Simulation summary

* γ-TaNO, uniaxially strained by -1.6% along [001]: PBEsol lattice constant a 13.07 Å, lattice constant b 3.876 Å, lattice constant c 6.591 Å, density 8.748 g/cm³, mean distance to the nearest neighbour 1.944 Å, shortest distance from N to its first shell of neighbours 1.924 Å; vs experiment: TaNO (C2/m): a = 12.931, b = 3.874, c = 6.698 Å (powder X-ray diffraction, on the paper's own axes)
* Ga2 La1 Rh3 (space group P6/mmm), -1% (0001) biaxial strain: PBEsol (remark: doubtful: the k-mesh, or the interpolation on it, may be too coarse) density of states within about 0.2 eV of the Fermi level 0.607 states/eV per atom
* ilmenite LiNbO3: PET-OMAD-S (machine-learned potential) (remark: without LO-TO splitting) highest zone-center phonon frequency 756 cm-1; vs experiment: highest zone-centre phonon 738 cm⁻¹ (powder, Raman scattering)
* Al1 B1 N2 (space group P3m1): PW91 hole mass (harmonic mean over directions) 0.839 m_e
* Ge2 Lu2 O5 (space group P-3m1), external pressure of 4 GPa: PBE hole mass (harmonic mean over directions) 1.548 m_e
* beta′-AgZn: PBE density of states within about 0.2 eV of the Fermi level 0.250 states/eV per atom, mean Fermi velocity 14.03 10⁵ m/s
* Li1 O6 Sb1 W1 (space group Imma): PBEsol calculated band gap 2.83 eV
* N7 Nb2 Ti5 (space group C2/m), ordered C2/m structure with 38% unlike-atom pairs: PET-OMat-S (machine-learned potential) volume 10.0 Å³/atom
* Nb3 Se7 Te1 W1 (space group P3m1), -1.5% (0001) biaxial strain: PBE+D3(BJ) volume 20.9 Å³/atom
* cubic CoZrF6: HSE06 net magnetic moment 0.38 μB/atom
* ordered Na0.5Li0.5Cl (space group P4/mmm): PET-MAD-S 1.6 (machine-learned potential) shear modulus (Hill average) 19.01 GPa, Young's modulus (Hill average) 47.41 GPa, elastic constant C11 55.11 GPa, elastic constant C12 22.48 GPa, elastic constant C13 15.71 GPa, elastic constant C33 63.25 GPa
* Co5Pt2Cu (space group P3m1), +1% biaxial strain in the (0001) plane: PBE density of states within about 0.2 eV of the Fermi level 0.897 states/eV per atom, spin polarisation near the Fermi level -62.81 %, largest spin moment on one atom 1.876 μB
* Pb2SnGeS6 (space group Amm2): r2SCAN (remark: doubtful) hole mass (harmonic mean over directions) 0.891 m_e
* Al1 N1 P1 Sb1 (space group R3m): LDA formation energy -0.11 eV/atom
* SrSi2 (space group P4132): r2SCAN shear modulus (Hill average) 35.21 GPa, Young's modulus (Hill average) 89.10 GPa, elastic constant C11 91.50 GPa, elastic constant C12 49.19 GPa, elastic constant C44 49.53 GPa, Poisson's ratio (Hill average) 0.265
* C6 Nb5 (space group P63/mcm), lattice parameters set to Nb5N6 values: PBEsol density of states within about 0.4 eV of the Fermi level 0.394 states/eV per atom
* Hg2 S6 Te1 Zn5 (space group R3m), +2% (0001) biaxial strain: PBEsol volume 22.6 Å³/atom
* O2 Se1 Sr1 Ti1 (space group Pmm2), external pressure of 2.5 GPa: LDA calculated band gap 1.08 eV
* TaTiSi (space group F-43m): PBEsol (remark: without LO-TO splitting) highest zone-center phonon frequency 288 cm-1
* 3C-AlN, uniaxially strained by +1.6% along [111]: GW (G0W0@PBE) calculated smallest direct gap 5.398 eV; vs experiment: AlN (F-43m): smallest direct gap 5.93 eV (film, spectroscopic ellipsometry)
* Hf2 S3 Se3 Ti1 (space group P3m1): optB88-vdW formation energy -1.56 eV/atom
* ordered W0.5Mo0.5Te2 (space group Pmma): PBE0@PBE calculated band gap 1.80 eV
* Au3 Cu4 Pd1 Sn4 (space group Amm2): PBEsol volume 17.3 Å³/atom
* Fe1 Ge1 Ta1 (space group P-62m), FM ordering: PBE density of states within about 0.4 eV of the Fermi level 0.780 states/eV per atom, largest spin moment on one atom 0.000 μB